With r²SCAN+rVV10, we obtain for BaSi₃P₂S₄ [P1, no. 1] a ΔHf of -0.89 eV/atom. With r²SCAN+rVV10, we obtain for Rb2NiBr6 [Fm-3m] a net magnetic moment μ of 0.22 μB/atom. With r²SCAN+rVV10, we obtain for CsTaO2Cl2 [P-62m] a modulus of rigidity of 23 GPa and a Young's modulus of 57 GPa. Calculations on MnSeO₃ [Cc, no. 9] with r²SCAN+U yield an atomic volume of 15.3 Å^3/atom. Measurements on MnSeO3 (P21/c) find a volume of 14.35 Å³/atom (293 K, diffraction). Calculations on NdFe₂SiC [Cmcm, no. 63] with PBE (remark: 4f moments left out) yield a net magnetic moment μ of 0.00 μB/atom. Calculations on CePtBi [F4̄3m, no. 216] with r²SCAN yield a computed Eg^dir of 0.13 eV. With r²SCAN, we obtain for NaBaBi [F4̄3m, no. 216] an atomic volume of 43.3 Å^3/atom. Measurements on NaBaBi (P-62m) find a volume of 36.16 Å³/atom (diffraction). Calculations on Mn₂Cu₄InSn [P4/mmm, no. 123] with r²SCAN yield a net magnetic moment μ of 1.01 μB/atom. With PBE force theorem, Monte Carlo, we obtain for FeCoSi [P3̄m1, no. 164] (transition: Curie) a Curie temperature TC from force-theorem exchange parameters of 779 K. With HSE06, we obtain for NaGa2H7 [C2] a computed band gap of 5.68 eV. Calculations on Mg₂ScO₂(BO₃) [Cm, no. 8] with r²SCAN yield a modulus of rigidity of 87 GPa and a Young's modulus of 221 GPa. With r²SCAN+rVV10, we obtain for CsOsCl₆ [R3̄, no. 148] a net magnetic moment μ of 0.00 μB/atom. Calculations on Sr₂BrCl₃ [Pn3̄m, no. 224] with DD-r²SCANH with spin-orbit coupling yield a computed band gap of 7.81 eV. Calculations on LiAg2O2 [P2/m] with r²SCAN yield a maximum local magnetic moment of 0.38 μ_B, a μ0M of 0.00 T and a FM stabilisation energy against the most favourable competing order of -15 meV per magnetic atom. With r²SCAN, we obtain for Li₂Mn(OH)₆ [P31c, no. 159] an atomic volume of 7.1 Å^3/atom. Calculations on Rb₂TaF₇ [Pmmn, no. 59] with r²SCAN yield a crystallographic density Dx of 4.42 g/cm3, an energy relative to the most stable decomposition products of -36 meV/atom and a cohesive energy of the solid of 5.02 eV/atom. Calculations on NdPd2Ag5 [I4/mmm] with the learned potential PET-OMat, at its own relaxed structure and not DFT's yield a MLIP-relaxed volume of 18.62 Å^3/atom, a MLIP formation energy (MLIP-relaxed structures) of -0.306 eV/atom and a formation energy with respect to competing phases, with relaxations and energies from the same ML interatomic potential of 6 meV/atom. With PBE, we obtain for LuZrHgGa2 [Cmmm] a crystallographic density Dx of 9.85 g/cm3, an energy relative to the most stable decomposition products of 62 meV/atom, a cohesive energy of the solid of 3.63 eV/atom and a DOS(EF) of 0.48 per eV per atom. Calculations on Pb₆Te₅I₂ [C2/m, no. 12] with HSE06 yield a computed Eg^dir of 1.37 eV. Calculations on K₂BaOsO₆ [Fm3̄m, no. 225] with r²SCAN yield a crystallographic density Dx of 4.81 g/cm3 and a cohesive energy of the solid of 4.63 eV/atom. With r²SCAN, we obtain for BaSrTc₂O₆ [Fm3̄m, no. 225] a net magnetic moment μ of 0.00 μB/atom. Calculations on Li₉Ge₂ [C2/m, no. 12] with PBEsol yield an atomic volume of 15.3 Å^3/atom. With PBE, we obtain for Pr₂Zn₆Ge₃ [P6̄2m, no. 189] an atomic volume of 19.2 Å^3/atom. Measurements on it find a volume of 18.90 Å³/atom (diffraction). Calculations on CdTiTeO6 [P6322] with r²SCAN yield a modulus of rigidity of 32 GPa and a Young's modulus of 90 GPa. With HSE06, we obtain for TlWF7 [R3] a computed band gap of 4.63 eV. Calculations on Ti₄CrMn₆Fe [P3̄m1, no. 164] with r²SCAN yield a net magnetic moment μ of 0.87 μB/atom. With HSE06, we obtain for half-Heusler LiMgSb a computed Eg^dir of 2.23 eV, a crystallographic density Dx of 3.53 g/cm3 and an energy relative to the most stable decomposition products of 203 meV/atom. With diffusion Monte Carlo on cohesion (with LDA's fixed nodes, against r²SCAN), we obtain for Mg₃TeO₆ [R3̄, no. 148] a diffusion Monte Carlo correction to the cohesive energy of -0.21 eV/atom. Calculations on Ca₂ScSbO₆ [P2₁/c, no. 14] with PBE yield an atomic volume of 12.5 Å^3/atom. With PBEsol, we obtain for KCu₆As₃ [Cm, no. 8] a ΔHf of -0.10 eV/atom. With r²SCAN, we obtain for CeHfNi8B2 [P6/mmm] a crystallographic density Dx of 9.47 g/cm3, an energy relative to the most stable decomposition products of 15 meV/atom, a cohesive energy of the solid of 5.44 eV/atom and a DOS(EF) of 0.70 per eV per atom. With PBE, we obtain for CeRh [Pm3̄m, no. 221] a ΔHf of -0.63 eV/atom.